crystal & symmetry & case & method & remark & result & experiment \\
\hline
Ag7Al3 & P-1 & Pb substituting for Al (next to 12 Ag), 1 in 9 & vdW-DF2 & doubtful: it includes the strain energy of another functional's geometry & substitution energy 0.69 eV & - \\
CoSi4 & P3121 & neutral Si vacancy (site 2 of 3), 30-atom cell & HSE & doubtful: the average over energy may be far from the value at the Fermi level itself, and can even change the other way & DOS near EF (about ±0.4 eV) 0.187 states/eV per atom & - \\
Cu2ZnSiS3Te & Cm & - & r²SCAN & doubtful & reciprocal of the direction-averaged inverse hole effective mass 0.758 m_0 & - \\
molybdenum oxytrichloride (MoOCl3) & C2 & neutral Cl vacancy (site 1 of 3), 30-atom cell & BEEF-vdW & - & net spin magnetic moment per cell 7 μ_B; largest atomic spin magnetic moment 1.091 μ_B & - \\
MgIn2SnAs4 & I-42m & Ag substituting for Mg, 1 in 5 & GGA-PBEsol & - & computed E_LUMO − E_HOMO 0.000 eV & - \\
Ba2Pb4HfO8 & I4/mmm & - & HSE & doubtful: the cell and its end members may not have kept one structure & enthalpy of mixing ΔH_mix from the Fm-3m end members Ba6HfO8 and Pb6HfO8 -11.99 meV per atom & - \\
Ti4Nb3N7 & C2/m & neutral N vacancy (site 4 of 4), 42-atom cell, from the pure elements & r²SCAN & - & E_f 2.58 eV & - \\
GeCu2O4 & C2/c & - & HSE03 & - & computed maximum bandgap in the neighbourhood of the Fermi energy 2.917 eV; computed E_LUMO − E_HOMO 2.917 eV; largest atomic spin magnetic moment 0.760 μ_B & GeCu2O4 (I41/amd): ordered moment 0.89 μB (for Cu, 2 K, neutron powder diffraction) \\
kotulskite (PdTe) & P63/mmc & Ru substituting for Pd, 1 in 16 & r2SCAN+SOC & - & substitution energy 0.71 eV & - \\
CaLaSe2 & I41/amd & substitutional Br impurity at the Se site, 1 in 16 & r2SCAN+SOC & doubtful: it includes the strain energy of another functional's geometry & substitution energy 1.31 eV & - \\
Y7Au2Te2 & Imm2 & neutral Y vacancy (next to 3 Te), 33-atom cell, from the pure elements & MACE-MPA-0 (machine-learned potential) & - & E_f 1.63 eV & - \\
Sr2PdGa10 & I4/mmm & (101) surface, 4.3 Å film & PET-OMAD-S (machine-learned potential) & - & specific surface energy 0.82 J m⁻² & - \\
RbTlCdSe2(010) slab & C2/m & 8.8 Å film & PBEsol+D3(BJ) & - & electron affinity χ 2.12 eV & - \\
Pd2SbTe3 & P-3 & Bi substituting for Sb, 1 in 6 & BLYP & doubtful: it includes the strain energy of another functional's geometry & substitution energy -0.07 eV & - \\
Nb5Al & C2/m & substitutional Sn impurity at the Al site, 1 in 4 & r²SCAN & - & a-axis lattice constant 4.514 Å; b 13.74 Å; cell parameter along the c axis 3.455 Å; average distance from the dopant site to its 14 nearest neighbors 3.068 Å; lattice volume change on a per-atom basis 1.209 % & - \\
Y2PdGe & Amm2 & - & PBEsol+DMFT & - & largest long-lived d-shell local moment in the paramagnetic state 0.000 μ_B; largest equal-time local magnetic moment of any d shell 0.764 μ_B; quasiparticle mass enhancement 1.003 & - \\